Relaxed structures from a DFT study of interstitial H in PbZrO3 (Pbam)

They can include metastable forms and reference structures, such as a clean host or a free molecule. Learned potentials proposed many of the starting structures, and made any amorphous part.

A periodic cell (1 H, 96 O, 32 Pb and 32 Zr atoms, charge -3), relaxed in r2SCAN:
161
Lattice="0 11.8259 -8.2202 0 -11.8259 -8.2202 -11.8314 0 -8.2202" pbc="T T T"
O -8.857 -0.004 -22.451
O -11.814 0.013 -22.229
O -10.528 -1.796 -20.519
Pb -10.688 1.497 -20.535
O -10.168 4.068 -20.546
O -5.899 -0.002 -18.862
O -11.824 -5.898 -18.635
O -9.105 -3.201 -18.592
O -8.888 0.002 -18.589
O -11.79 5.925 -18.58
Zr -10.388 -7.337 -18.475
Zr -7.453 1.467 -18.495
Zr -10.387 4.437 -18.495
Zr -10.322 -1.449 -18.375
O -6.105 -2.791 -18.278
O -11.657 2.817 -18.311
O -5.745 2.844 -18.232
O -8.726 3.032 -18.203
Pb -10.531 -10.325 -16.499
O -4.542 -1.19 -16.451
Pb -7.676 -7.408 -16.378
O -10.071 -7.121 -16.433
O -7.69 -4.601 -16.428
Pb -10.072 -4.216 -16.407
O -9.623 -1.893 -16.431
Pb -7.173 -1.49 -16.428
O -1.163 1.142 -16.445
O -7.112 1.175 -16.439
Pb -10.694 1.463 -16.437
Pb -7.68 4.346 -16.431
O -10.056 4.811 -16.434
O -7.717 7.071 -16.422
Pb -10.156 7.396 -16.404
Pb -4.73 1.516 -16.349
O -8.699 -8.778 -14.652
O -2.841 3.027 -14.7
O -8.72 3.055 -14.661
O -3.136 -3.115 -14.579
O -6.058 -2.831 -14.648
O -0.185 -2.789 -14.605
O -11.677 2.848 -14.613
O -5.788 2.902 -14.644
O -11.692 -8.957 -14.543
Zr -10.314 -1.448 -14.493
O -9.046 8.739 -14.542
Zr -7.439 -10.364 -14.367
Zr -10.415 -7.368 -14.375
Zr -4.486 -7.361 -14.362
Zr -7.328 -4.425 -14.356
Zr -4.361 -1.457 -14.381
Zr -7.465 1.471 -14.375
Zr -1.517 1.483 -14.395
Zr -10.4 4.44 -14.365
Zr -4.484 4.452 -14.361
Zr -7.338 7.379 -14.379
O -9.106 -3.218 -14.284
O -8.863 -0.013 -14.293
O -5.808 6.001 -14.276
Zr -10.272 10.361 -14.346
O -11.796 -5.876 -14.25
O -5.887 -5.888 -14.213
O -2.885 -0.04 -14.19
O -5.793 0.116 -14.149
O -8.78 -5.996 -14.036
O -2.923 -5.924 -14.002
O -8.796 5.847 -14.026
O -2.865 5.83 -14.017
Pb -7.699 -7.351 -12.35
Pb -10.056 -4.302 -12.355
Pb -1.146 -1.424 -12.377
Pb -4.113 7.472 -12.397
Pb -4.72 -10.396 -12.332
O -7.262 -10.014 -12.323
O -4.272 -7.748 -12.316
Pb -1.774 -7.307 -12.323
Pb -4.115 -4.393 -12.257
O -7.464 -4.074 -12.277
O -1.567 -4.095 -12.31
O -10.445 -1.771 -12.323
O -4.566 -1.799 -12.319
Pb -7.15 -1.555 -12.312
Pb -4.765 1.419 -12.294
O -7.283 1.769 -12.319
O -1.371 1.845 -12.338
O -10.157 4.059 -12.315
O -4.264 4.079 -12.321
Pb -7.716 4.508 -12.288
Pb -1.777 4.519 -12.306
O -7.4 7.688 -12.346
O -4.611 9.971 -12.346
Pb -7.049 10.319 -12.325
Pb -10.629 1.499 -12.19
Pb -10.049 7.522 -12.232
O -2.914 -5.942 -10.656
O -0.035 0.008 -10.659
O -8.84 5.898 -10.662
O -8.755 -6.054 -10.638
H -8.209 -1.457 -10.562
O -5.958 -0.01 -10.63
O -2.907 5.88 -10.617
O -3.026 0.055 -10.465
O -5.844 -5.866 -10.373
O -5.924 5.911 -10.389
Zr -1.541 -10.351 -10.26
Zr -4.485 -7.394 -10.27
Zr -4.379 -1.47 -10.269
Zr -10.163 -1.448 -10.282
O -9.268 0.506 -10.277
Zr -7.463 1.504 -10.253
Zr -1.57 1.494 -10.3
Zr -4.489 4.474 -10.27
Zr -7.331 7.406 -10.281
Zr -1.4 7.383 -10.276
Zr -4.366 10.365 -10.263
Zr -7.367 -4.481 -10.24
Zr -1.421 -4.413 -10.24
O -3.211 -3.165 -10.153
O -11.574 2.778 -10.103
O -3.137 8.718 -10.097
O -0.173 9.03 -10.073
O -2.775 -8.74 -9.97
O -9.26 -3.365 -10.044
O -6.095 -2.849 -10.005
O -0.135 -2.85 -9.969
O -5.722 2.83 -10.021
O -2.799 3.099 -10.006
O -8.592 3.206 -10.006
Pb -1.149 10.31 -8.26
Pb -1.763 -7.418 -8.18
O -4.12 -6.994 -8.212
O -1.836 -4.794 -8.213
Pb -4.231 -4.439 -8.227
Pb -7.124 -1.536 -8.241
Pb -1.073 -1.311 -8.193
O -10.585 -1.16 -8.223
O -4.767 -1.124 -8.218
O -7.099 1.124 -8.214
O -1.291 1.281 -8.213
Pb -4.689 1.552 -8.217
Pb -1.744 4.358 -8.199
O -4.143 4.794 -8.205
O -1.754 7.115 -8.211
Pb -4.151 7.483 -8.192
O -0.115 -2.86 -6.448
O -6.104 -2.798 -6.42
O -5.731 2.834 -6.411
O -2.788 3.11 -6.4
O -3.221 -3.195 -6.251
Zr -1.409 -4.424 -6.183
Zr -4.349 -1.46 -6.187
Zr -1.535 1.496 -6.104
Zr -1.408 7.388 -6.143
O -0.009 5.891 -6.024
O -3.021 0.073 -5.936
O -5.896 -0.004 -5.767
O -0.051 -0.025 -5.792
O -1.562 -4.144 -4.115
O -1.371 1.867 -4.078
Pb -1.101 -1.435 -4.019
O -0.055 -0.046 -2.417
O -2.961 0.017 -2.28

A periodic cell (96 O, 32 Pb and 32 Zr atoms), relaxed in r2SCAN:
160
Lattice="0 11.8259 -8.2202 0 -11.8259 -8.2202 -11.8314 0 -8.2202" pbc="T T T"
O -8.866 -0.007 -22.462
O -11.818 -0.001 -22.228
O -10.504 -1.854 -20.556
Pb -10.677 1.484 -20.59
O -10.184 4.063 -20.552
O -11.813 -0.001 -18.868
O -5.883 0.015 -18.888
O -11.823 -5.912 -18.651
O -8.819 -0.051 -18.643
O -11.826 5.916 -18.648
Zr -10.403 -7.374 -18.498
Zr -10.294 -1.459 -18.501
Zr -7.445 1.47 -18.501
Zr -10.403 4.455 -18.504
O -9.104 -3.14 -18.31
O -6.136 -2.784 -18.304
O -11.649 2.834 -18.234
O -5.74 2.829 -18.222
O -8.709 3.054 -18.212
Pb -10.596 -10.294 -16.442
Pb -7.662 -7.464 -16.443
O -10.061 -7.046 -16.442
O -7.692 -4.729 -16.443
Pb -10.096 -4.371 -16.441
Pb -7.138 -1.492 -16.441
O -10.629 -1.174 -16.441
O -4.742 -1.175 -16.442
O -7.074 1.083 -16.442
O -1.166 1.139 -16.442
Pb -4.702 1.542 -16.441
Pb -10.603 1.574 -16.444
Pb -7.667 4.388 -16.44
O -10.057 4.79 -16.443
O -7.694 7.071 -16.442
Pb -10.088 7.439 -16.44
O -8.687 -8.752 -14.661
O -11.647 2.834 -14.652
O -5.743 2.832 -14.668
O -8.707 3.054 -14.671
O -11.623 -9.021 -14.609
O -9.101 -3.137 -14.589
O -3.169 -3.123 -14.61
O -6.138 -2.78 -14.574
O -2.772 3.081 -14.635
O -9.075 8.712 -14.614
Zr -7.444 -10.365 -14.381
Zr -10.402 -7.376 -14.386
Zr -4.486 -7.387 -14.388
Zr -7.328 -4.445 -14.391
Zr -10.292 -1.459 -14.382
Zr -4.37 -1.47 -14.387
Zr -7.443 1.469 -14.382
Zr -1.532 1.466 -14.388
Zr -4.493 4.444 -14.379
Zr -10.401 4.455 -14.38
Zr -7.334 7.379 -14.385
Zr -10.29 10.359 -14.387
O -11.816 -5.906 -14.234
O -5.886 -5.887 -14.229
O -8.818 -0.051 -14.242
O -2.932 -0.02 -14.233
O -11.823 5.916 -14.239
O -5.895 5.926 -14.238
O -8.839 -5.943 -14.012
O -2.942 -5.923 -13.998
O -11.813 -0.001 -14.014
O -5.877 0.02 -13.999
O -8.836 5.876 -14.024
O -2.943 5.896 -14.002
Pb -10.021 -4.394 -12.364
Pb -4.114 -4.448 -12.354
Pb -7.063 -1.482 -12.375
Pb -4.745 -10.385 -12.344
O -7.244 -9.992 -12.328
O -4.288 -7.754 -12.333
Pb -7.706 -7.355 -12.337
Pb -1.795 -7.365 -12.324
O -7.557 -4.086 -12.331
O -1.624 -4.075 -12.332
O -10.501 -1.854 -12.327
O -4.573 -1.832 -12.329
Pb -1.157 -1.47 -12.336
Pb -4.742 1.438 -12.317
Pb -10.677 1.49 -12.288
O -7.243 1.836 -12.335
O -1.313 1.83 -12.332
O -10.184 4.064 -12.331
O -4.29 4.073 -12.331
Pb -7.704 4.474 -12.322
Pb -1.795 4.46 -12.336
Pb -10.018 7.433 -12.301
Pb -4.116 7.38 -12.315
O -7.551 7.737 -12.333
O -4.575 9.99 -12.333
Pb -7.066 10.347 -12.295
O -2.946 -5.926 -10.66
O -11.823 -0.005 -10.658
O -5.892 0.015 -10.657
O -8.842 5.881 -10.651
O -2.944 5.901 -10.668
O -8.838 -5.95 -10.642
O -5.899 -5.9 -10.43
O -8.872 -0.003 -10.419
O -2.949 -0.006 -10.431
O -5.891 5.932 -10.433
Zr -1.533 -10.36 -10.276
Zr -4.495 -7.377 -10.286
Zr -7.336 -4.446 -10.278
Zr -1.424 -4.443 -10.279
Zr -10.292 -1.469 -10.279
Zr -4.378 -1.474 -10.279
Zr -7.445 1.46 -10.282
Zr -1.524 1.462 -10.278
Zr -4.487 4.438 -10.276
Zr -7.327 7.381 -10.274
Zr -1.415 7.378 -10.281
Zr -4.371 10.355 -10.277
O -11.621 2.801 -10.056
O -3.167 8.704 -10.052
O -2.769 -8.741 -10.034
O -9.076 -3.114 -10.046
O -3.147 -3.101 -10.024
O -6.106 -2.814 -10.036
O -0.2 -2.817 -10.041
O -5.737 2.832 -10.014
O -8.687 3.074 -10.004
O -2.771 3.084 -10.022
O -0.199 9.014 -10.033
Pb -1.754 -7.43 -8.223
O -4.122 -7.048 -8.223
O -1.777 -4.793 -8.222
Pb -4.178 -4.387 -8.222
Pb -7.124 -1.531 -8.22
Pb -1.212 -1.528 -8.223
O -10.652 -1.149 -8.222
O -4.735 -1.139 -8.221
O -7.086 1.117 -8.221
O -1.177 1.123 -8.222
Pb -4.7 1.519 -8.221
Pb -1.729 4.373 -8.222
O -4.127 4.797 -8.222
O -1.787 7.063 -8.222
Pb -4.162 7.419 -8.222
Pb -1.208 10.302 -8.222
O -3.148 -3.101 -6.418
O -6.105 -2.813 -6.409
O -0.201 -2.816 -6.4
O -5.737 2.834 -6.427
O -2.77 3.086 -6.422
O -0.2 9.018 -6.409
Zr -1.422 -4.445 -6.166
Zr -4.378 -1.471 -6.163
Zr -1.524 1.464 -6.168
Zr -1.413 7.378 -6.164
O -2.943 -0.009 -6.012
O -5.893 0.015 -5.784
O -1.628 -4.078 -4.112
Pb -1.159 -1.467 -4.113
O -1.313 1.83 -4.113
O -2.939 -0.016 -2.21

A periodic cell (1 H, 96 O, 32 Pb and 32 Zr atoms, charge -3), relaxed in r2SCAN:
161
Lattice="0 11.8259 -8.2202 0 -11.8259 -8.2202 -11.8314 0 -8.2202" pbc="T T T"
O -8.818 -0.072 -22.391
O -11.724 0.073 -22.287
O -10.436 -1.857 -20.571
Pb -10.733 1.409 -20.612
O -10.29 4.121 -20.537
O -5.938 -0.012 -18.882
O -11.752 0.035 -18.831
O -8.799 -0.091 -18.72
O -11.829 -5.905 -18.614
Zr -10.433 -7.406 -18.506
Zr -10.286 -1.508 -18.539
Zr -7.484 1.458 -18.466
Zr -10.434 4.411 -18.469
O -8.626 3.183 -18.404
O -5.759 2.811 -18.317
O -11.669 -9.028 -18.214
O -9.033 -3.124 -18.241
O -6.071 -2.864 -18.179
O -11.722 2.854 -18.186
Pb -10.091 -4.378 -16.459
Pb -10.758 1.289 -16.462
Pb -7.615 4.448 -16.451
Pb -10.082 7.411 -16.468
Pb -7.701 -7.452 -16.445
O -10.066 -7.1 -16.44
O -7.708 -4.831 -16.444
Pb -7.111 -1.554 -16.411
O -10.54 -1.308 -16.434
O -4.699 -1.073 -16.422
O -7.064 1.142 -16.435
O -1.292 1.137 -16.415
Pb -4.666 1.517 -16.414
O -9.995 4.796 -16.438
O -7.725 6.972 -16.437
O -10.66 10.625 -16.433
Pb -10.716 -10.316 -16.341
O -3.239 -3.204 -14.668
O -6.064 -2.876 -14.68
O -11.689 2.836 -14.682
O -9.055 8.715 -14.68
O -11.708 -9.006 -14.618
O -8.741 -8.77 -14.589
O -9.025 -3.116 -14.629
O -5.72 2.8 -14.592
O -0.25 -2.798 -14.521
O -8.629 3.16 -14.495
O -2.633 3.293 -14.545
Zr -7.464 -10.364 -14.394
Zr -10.438 -7.395 -14.367
Zr -4.504 -7.42 -14.375
Zr -7.337 -4.48 -14.381
Zr -10.268 -1.516 -14.351
Zr -4.348 -1.485 -14.379
Zr -1.69 1.388 -14.363
Zr -7.478 1.465 -14.404
Zr -10.41 4.401 -14.406
Zr -4.486 4.47 -14.406
Zr -7.358 7.382 -14.373
Zr -10.285 10.339 -14.39
O -5.909 -5.928 -14.28
O -2.48 -0.603 -14.273
H -3.685 1.245 -14.349
O -6.006 5.85 -14.284
O -8.84 -0.048 -14.179
O -8.909 -5.918 -14.029
O -2.993 -5.904 -14.014
O -5.942 -0.056 -14.017
O -11.789 -0.014 -13.974
O -8.922 5.933 -13.973
O -3.077 6.028 -14.033
Pb -1.799 -7.547 -12.415
Pb -4.123 -4.522 -12.371
Pb -1.196 -1.573 -12.436
Pb -4.773 1.572 -12.386
O -4.388 4.109 -12.366
Pb -7.722 4.395 -12.369
Pb -4.803 -10.315 -12.307
O -7.249 -10.013 -12.318
O -4.401 -7.675 -12.31
Pb -10.047 -4.527 -12.339
O -7.541 -4.111 -12.333
O -1.692 -4.069 -12.335
O -10.466 -1.865 -12.315
O -4.535 -1.805 -12.332
Pb -7.099 -1.385 -12.338
Pb -10.684 1.397 -12.299
O -1.372 1.74 -12.332
O -7.248 1.788 -12.344
O -10.286 4.084 -12.335
Pb -1.785 4.272 -12.306
Pb -10.058 7.294 -12.32
Pb -4.131 7.333 -12.319
O -7.545 7.737 -12.327
O -4.549 9.994 -12.326
Pb -7.139 10.432 -12.342
Pb -7.719 -7.462 -12.221
O -8.947 -5.866 -10.652
O -8.912 5.912 -10.652
O -3.052 -5.84 -10.608
O -5.994 -0.083 -10.591
O -11.825 -0.008 -10.636
O -3.054 5.988 -10.615
O -8.9 -0.011 -10.487
O -6.031 -6.009 -10.362
O -2.718 3.208 -10.379
O -5.968 5.858 -10.416
O -0.024 5.884 -10.411
Zr -1.552 -10.374 -10.301
Zr -4.499 -7.392 -10.272
Zr -7.349 -4.453 -10.291
Zr -1.438 -4.46 -10.277
Zr -10.311 -1.495 -10.259
Zr -4.375 -1.478 -10.278
O -2.959 -0.01 -10.331
Zr -7.474 1.451 -10.266
Zr -4.507 4.421 -10.294
Zr -7.344 7.362 -10.285
Zr -1.428 7.356 -10.277
Zr -4.39 10.359 -10.29
Zr -1.524 1.432 -10.167
O -2.783 -8.747 -10.116
O -0.149 -2.867 -10.052
O -5.742 2.786 -10.067
O -8.693 3.105 -10.086
O -0.161 8.96 -10.126
O -9.012 -3.072 -9.975
O -3.113 -3.057 -9.979
O -6.053 -2.898 -9.988
O -3.128 8.782 -9.97
Pb -4.179 7.429 -8.253
Pb -1.69 -7.444 -8.2
O -4.13 -7.118 -8.225
O -1.772 -4.828 -8.217
Pb -4.15 -4.371 -8.235
Pb -7.11 -1.536 -8.25
Pb -1.147 -1.478 -8.227
O -4.742 -1.153 -8.213
O -7.256 1.161 -8.217
Pb -4.649 1.482 -8.238
O -2.197 1.885 -8.223
Pb -1.765 4.195 -8.249
O -4.151 4.544 -8.225
O -1.734 7.129 -8.22
Pb -1.296 10.258 -8.15
O -3.123 -3.053 -6.462
O -6.096 -2.852 -6.431
O -5.737 2.778 -6.351
O -0.188 -2.821 -6.333
Zr -1.507 1.437 -6.277
Zr -1.45 -4.446 -6.162
Zr -4.376 -1.475 -6.155
Zr -1.446 7.312 -6.181
O -0.037 -5.923 -6.072
O -2.926 -0.028 -6.073
O -2.722 3.185 -6.061
O -0.002 5.891 -6.012
O -5.926 -0.016 -5.778
O -1.69 -4.075 -4.111
Pb -1.151 -1.512 -4.11
O -1.29 1.795 -4.128
O -2.963 -0.011 -2.22

A periodic cell (1 H, 96 O, 32 Pb and 32 Zr atoms, charge -3), relaxed in r2SCAN:
161
Lattice="0 11.8259 -8.2202 0 -11.8259 -8.2202 -11.8314 0 -8.2202" pbc="T T T"
O -8.792 -0.092 -22.41
O -11.676 0.109 -22.338
O -10.428 -1.844 -20.574
Pb -10.726 1.402 -20.603
O -10.295 4.111 -20.542
O -5.935 -0.013 -18.889
O -11.742 0.035 -18.807
O -8.797 -0.095 -18.745
Zr -10.435 -7.417 -18.503
Zr -10.274 -1.512 -18.534
Zr -7.488 1.458 -18.474
Zr -10.439 4.409 -18.473
O -5.792 2.842 -18.407
O -8.647 3.167 -18.412
O -11.675 -9.026 -18.203
O -9.017 -3.12 -18.237
O -6.051 -2.875 -18.158
O -11.727 2.853 -18.185
Pb -10.078 -4.372 -16.452
O -7.074 1.155 -16.453
Pb -10.755 1.285 -16.472
Pb -10.081 7.413 -16.463
Pb -7.691 -7.43 -16.439
O -10.052 -7.102 -16.446
O -7.703 -4.842 -16.445
Pb -7.087 -1.557 -16.384
O -10.541 -1.308 -16.436
O -4.67 -1.053 -16.424
O -1.313 1.127 -16.418
Pb -4.643 1.512 -16.448
Pb -7.622 4.44 -16.448
O -9.998 4.793 -16.445
O -7.723 6.963 -16.445
O -10.657 10.605 -16.444
Pb -10.732 -10.34 -16.312
O -3.219 -3.161 -14.691
O -6.03 -2.887 -14.691
O -11.689 2.834 -14.693
O -9.035 8.723 -14.699
O -11.739 -8.985 -14.637
O -8.747 -8.779 -14.592
O -8.997 -3.094 -14.642
O -5.711 2.775 -14.605
O -0.227 -2.807 -14.521
H -3.732 1.043 -14.542
O -8.629 3.161 -14.51
O -2.685 3.213 -14.519
Zr -7.46 -10.364 -14.404
Zr -10.438 -7.401 -14.372
Zr -4.503 -7.416 -14.379
Zr -7.326 -4.476 -14.378
Zr -10.266 -1.517 -14.351
Zr -4.307 -1.411 -14.372
Zr -1.688 1.34 -14.362
Zr -7.47 1.468 -14.421
Zr -10.409 4.4 -14.407
Zr -4.503 4.452 -14.411
Zr -7.359 7.379 -14.375
Zr -10.284 10.333 -14.395
O -5.923 -5.947 -14.286
O -6.012 5.84 -14.308
O -2.402 -0.642 -14.177
O -8.867 -0.023 -14.174
O -3.007 -5.882 -14.055
O -3.064 5.998 -14.052
O -8.912 -5.914 -14.038
O -5.989 -0.092 -14.031
O -11.795 -0.019 -13.968
O -8.931 5.942 -13.983
Pb -1.8 -7.55 -12.42
Pb -4.115 -4.502 -12.369
Pb -1.183 -1.62 -12.377
Pb -7.089 -1.399 -12.352
O -7.222 1.799 -12.353
O -4.411 4.118 -12.371
Pb -7.155 10.454 -12.357
Pb -4.815 -10.307 -12.303
O -7.267 -10.039 -12.335
O -4.354 -7.668 -12.319
Pb -10.045 -4.544 -12.339
O -7.536 -4.114 -12.337
O -1.692 -4.071 -12.341
O -10.464 -1.872 -12.319
O -4.525 -1.803 -12.341
Pb -10.679 1.389 -12.316
Pb -4.807 1.593 -12.313
O -1.349 1.726 -12.337
O -10.283 4.089 -12.339
Pb -1.787 4.244 -12.336
Pb -7.72 4.391 -12.346
Pb -10.063 7.277 -12.309
Pb -4.12 7.326 -12.346
O -7.535 7.735 -12.33
O -4.539 9.982 -12.336
Pb -7.714 -7.478 -12.218
O -8.935 -5.883 -10.659
O -8.915 5.92 -10.657
O -3.052 -5.832 -10.61
O -5.971 -0.067 -10.631
O -11.818 -0.01 -10.642
O -3.052 5.983 -10.619
O -8.891 -0.015 -10.499
O -6.011 -5.99 -10.38
O -0.002 -5.919 -10.401
O -2.723 3.191 -10.407
O -5.989 5.832 -10.408
O -0.013 5.895 -10.428
Zr -4.5 -7.388 -10.28
Zr -7.346 -4.453 -10.294
Zr -1.435 -4.472 -10.269
Zr -10.303 -1.501 -10.267
Zr -4.372 -1.48 -10.283
O -2.962 -0.005 -10.332
Zr -7.475 1.445 -10.266
Zr -4.492 4.431 -10.296
Zr -1.434 7.347 -10.284
Zr -7.335 7.367 -10.288
Zr -4.389 10.355 -10.303
Zr -1.523 1.431 -10.177
O -2.775 -8.744 -10.118
O -0.136 -2.88 -10.067
O -5.695 2.745 -10.126
O -8.668 3.115 -10.112
O -0.177 8.97 -10.135
O -9.02 -3.087 -9.983
O -3.11 -3.058 -9.996
O -6.056 -2.889 -9.996
O -3.124 8.781 -9.973
Pb -1.707 -7.482 -8.182
O -4.136 -7.136 -8.232
O -1.769 -4.829 -8.223
Pb -4.149 -4.375 -8.244
Pb -7.113 -1.554 -8.233
Pb -1.141 -1.472 -8.225
O -4.741 -1.151 -8.222
O -7.24 1.169 -8.231
Pb -4.636 1.485 -8.235
O -2.189 1.89 -8.233
Pb -1.762 4.191 -8.233
O -4.156 4.511 -8.231
O -1.713 7.144 -8.229
Pb -4.183 7.467 -8.222
Pb -1.283 10.212 -8.173
O -3.128 -3.068 -6.465
O -6.089 -2.86 -6.446
O -0.185 -2.826 -6.335
Zr -1.501 1.433 -6.283
O -5.731 2.773 -6.338
Zr -1.446 -4.453 -6.17
Zr -4.372 -1.475 -6.16
Zr -1.445 7.318 -6.189
O -0.031 -5.923 -6.066
O -2.919 -0.034 -6.095
O -2.704 3.197 -6.083
O -0.01 5.884 -6.021
O -5.921 -0.027 -5.793
O -1.699 -4.081 -4.118
Pb -1.154 -1.522 -4.11
O -1.294 1.803 -4.138
O -2.954 -0.021 -2.237
Zr -1.546 1.444 -2.092

A periodic cell (1 H, 48 O, 16 Pb and 16 Zr atoms, charge -2, atomic moments summing to 0.6 μB), relaxed in r2SCAN with forces of up to 0.15 eV/Å left:
81
Lattice="-5.9157 0 8.2202 5.9157 0 8.2202 0 11.8259 0" pbc="T T T"
O 0.183 2.784 1.792
O 0.14 6.159 1.846
O -0.247 9.067 1.812
Zr 1.343 4.475 2.285
O -0.079 11.799 2.376
Pb -1.621 4.346 3.928
Pb 1.203 1.331 4.078
O -1.375 1.833 4.084
O 2.043 3.647 4.118
H 0.757 5.419 4.107
Pb 1.707 7.352 4.058
O -1.523 7.579 4.098
O 1.241 10.13 4.098
Pb -1.174 10.339 4.079
O 2.972 5.916 5.712
O -0.074 11.82 5.846
O -2.991 5.934 5.95
O -3.001 0.02 5.954
O 2.91 0.043 5.988
Zr 1.432 4.472 5.979
Zr -1.579 1.479 6.125
Zr 4.366 1.498 6.165
Zr -1.461 7.36 6.195
O -3.138 8.783 6.157
Zr -4.406 10.37 6.157
Zr 1.515 10.356 6.154
O 0.13 2.892 6.303
O 0.078 6.039 6.339
O 2.745 8.752 6.307
O -0.208 9.022 6.419
O -2.902 3.024 6.491
O 3.114 3.086 6.485
Pb 1.172 1.629 8.13
O 1.794 4.781 8.15
Pb 1.596 7.276 8.123
O 4.673 1.12 8.198
O -1.204 1.166 8.192
Pb -4.663 1.676 8.229
Pb -1.846 4.404 8.237
Pb 4.148 4.422 8.194
O 4.04 7.131 8.181
Pb -4.34 7.194 8.242
O -1.867 7.173 8.241
Pb -1.221 10.303 8.153
Pb 4.696 10.327 8.225
O -4.746 10.684 8.197
O 1.166 10.722 8.208
O -4.182 4.781 8.287
O -2.821 3.064 9.948
O 0.153 2.863 9.971
O -0.24 9.067 9.976
O 3.114 3.091 10.074
O -3.166 8.757 10.143
Zr 4.364 1.444 10.24
Zr -1.56 1.491 10.241
O 0.048 6.005 10.226
Zr 4.447 7.397 10.222
O 2.739 8.745 10.203
Zr -4.398 10.344 10.241
Zr 1.497 10.362 10.246
Zr 1.414 4.481 10.256
Zr -1.456 7.42 10.272
O -3.009 0.045 10.414
O 2.913 0.005 10.429
O 3.033 5.843 10.55
O -0.02 0.037 10.661
O -2.943 5.913 10.715
Pb 1.118 1.468 12.293
O -1.33 1.895 12.308
O 1.314 4.198 12.311
Pb -1.659 4.418 12.3
O -1.418 7.748 12.318
O 1.207 9.98 12.309
Pb -1.181 10.344 12.32
Pb 1.839 7.487 12.353
O -0.021 0.037 13.955
Zr 1.428 4.47 14.347
O 0.015 5.982 14.422
Zr -1.453 7.421 14.356
O -0.235 9.066 14.627
O 0.116 2.878 14.67

A periodic cell (1 H, 48 O, 16 Pb and 16 Zr atoms, charge -2, atomic moments summing to 0.5 μB), relaxed in r2SCAN:
81
Lattice="-5.9157 0 8.2202 5.9157 0 8.2202 0 11.8259 0" pbc="T T T"
O -0.107 8.946 1.71
O 0.132 2.909 1.786
Zr -1.465 1.459 2.035
Zr 1.451 4.439 2.019
Zr -1.4 7.353 2.028
O 0.073 5.96 2.178
O -0.088 11.711 2.338
Pb 1.776 7.349 3.982
O -1.304 1.814 4.112
O 1.583 4.089 4.072
Pb -1.806 4.306 4.12
O -1.62 7.748 4.073
O 1.387 10.043 4.095
Pb -1.174 10.413 4.123
Pb 1.229 1.55 4.317
O -3.005 5.995 5.787
O -0.072 11.765 5.801
O 2.854 6.043 5.867
O 2.839 0.113 5.982
O -0.078 5.832 6.027
O -2.941 11.819 5.961
Zr 4.417 1.439 6.144
Zr 1.449 4.468 6.135
Zr -1.399 7.383 6.134
Zr -4.376 10.37 6.118
Zr -1.564 1.469 6.175
O -2.694 3.199 6.217
O 3.16 3.169 6.153
Zr 1.541 10.358 6.163
O 0.231 2.763 6.331
O -3.08 8.776 6.381
O -0.063 8.915 6.354
O 2.908 8.877 6.522
Pb -4.206 7.468 8.149
O -1.136 1.14 8.214
O 4.161 1.571 8.203
Pb 4.213 4.097 8.166
Pb -1.683 4.449 8.19
O 1.744 4.555 8.203
O -4.07 4.756 8.196
O -1.743 7.044 8.208
O 4.189 7.074 8.203
Pb 1.858 7.467 8.181
Pb 4.755 10.214 8.205
Pb -1.237 10.32 8.247
O -4.533 10.675 8.223
O 1.193 10.706 8.218
Pb -4.552 1.404 8.268
Pb 1.266 1.537 8.254
O 2.876 8.848 9.918
O -2.575 3.329 10.137
O -3.225 8.602 10.059
O -0.197 9.03 10.084
H -3.763 1.228 10.245
Zr -1.708 1.394 10.215
O 0.204 2.771 10.16
O 3.155 3.144 10.277
Zr 1.434 4.458 10.257
Zr -1.436 7.365 10.262
Zr -4.341 10.35 10.27
Zr 1.563 10.38 10.262
O -2.469 11.23 10.323
O -0.067 5.859 10.357
O 2.912 0.083 10.495
O 2.875 6.022 10.549
O 0.056 0.046 10.622
O -2.97 5.951 10.702
Pb 1.156 1.522 12.065
Pb -1.758 4.29 12.235
Pb -1.184 10.337 12.18
O -1.471 1.72 12.263
O 1.586 4.205 12.323
O -1.624 7.779 12.329
O 1.377 10.009 12.31
Pb 1.827 7.31 12.364
O 0.028 5.951 14.238
O -0.044 11.8 14.154
Zr 1.41 4.432 14.373
Zr -1.414 7.362 14.359
O 0.072 2.93 14.549
O -0.085 8.939 14.736

A periodic cell (1 H, 48 O, 16 Pb and 16 Zr atoms, charge -2, atomic moments summing to 0.6 μB), relaxed in r2SCAN:
81
Lattice="-5.9157 0 8.2202 5.9157 0 8.2202 0 11.8259 0" pbc="T T T"
O 0.118 2.883 1.775
O -0.242 9.074 1.963
Zr 1.43 4.418 2.067
Zr -1.413 7.358 2.099
O 0.113 5.991 2.223
O 0.117 0.103 2.353
Pb 1.877 7.401 4.009
Pb 1.156 1.41 4.139
O -1.295 1.804 4.107
O 1.632 4.082 4.125
O 1.398 10.074 4.095
Pb -1.771 4.488 4.22
O -1.62 7.711 4.184
Pb -1.171 10.134 4.168
O -2.91 5.872 5.749
O 3.047 5.853 5.834
O 0.112 0.096 5.875
Zr 4.385 1.43 6.15
O 0.014 5.921 6.129
O -0.266 9.133 6.132
O -2.884 11.745 6.066
O 3.003 11.77 6.102
Zr -1.522 1.414 6.162
Zr 1.435 4.45 6.158
Zr 1.548 10.328 6.165
Zr -4.391 10.361 6.171
O -2.782 3.07 6.313
O 2.773 8.687 6.317
O 0.173 2.863 6.399
Zr -1.417 7.394 6.421
O -3.228 8.651 6.394
O 3.098 3.004 6.483
O 4.747 1.103 8.223
O -1.252 1.364 8.223
Pb -4.77 1.508 8.219
Pb 1.172 1.567 8.221
Pb -1.725 4.237 8.221
Pb 4.166 4.277 8.221
O -4.206 4.671 8.221
O 1.781 4.733 8.221
O -2.209 6.644 8.221
O 4.393 7.214 8.223
Pb -4.393 7.329 8.224
Pb 1.798 7.35 8.222
H -0.333 7.798 8.219
Pb -1.24 10.11 8.222
Pb 4.666 10.241 8.225
O 1.197 10.378 8.222
O -4.782 10.604 8.222
O 0.173 2.863 10.046
O 3.098 3.003 9.958
Zr -1.417 7.393 10.023
O -2.78 3.072 10.129
O -3.226 8.652 10.051
O 2.776 8.688 10.125
Zr -1.524 1.415 10.283
Zr 4.385 1.43 10.295
Zr 1.436 4.449 10.284
O 0.015 5.919 10.312
O -0.261 9.128 10.314
Zr 1.548 10.327 10.278
Zr -4.391 10.361 10.274
O 3.004 11.769 10.341
O -2.885 11.745 10.379
O 0.11 0.095 10.567
O 3.045 5.854 10.61
O -2.913 5.874 10.693
Pb -1.773 4.488 12.222
Pb 1.155 1.407 12.305
O -1.295 1.805 12.338
O 1.631 4.082 12.317
O -1.62 7.709 12.26
Pb -1.172 10.13 12.275
O 1.4 10.076 12.349
Pb 1.877 7.402 12.437
O 0.118 0.104 14.092
O 0.115 5.994 14.222
Zr -1.413 7.358 14.346
Zr 1.43 4.42 14.375
O -0.244 9.075 14.481
O 0.116 2.886 14.669
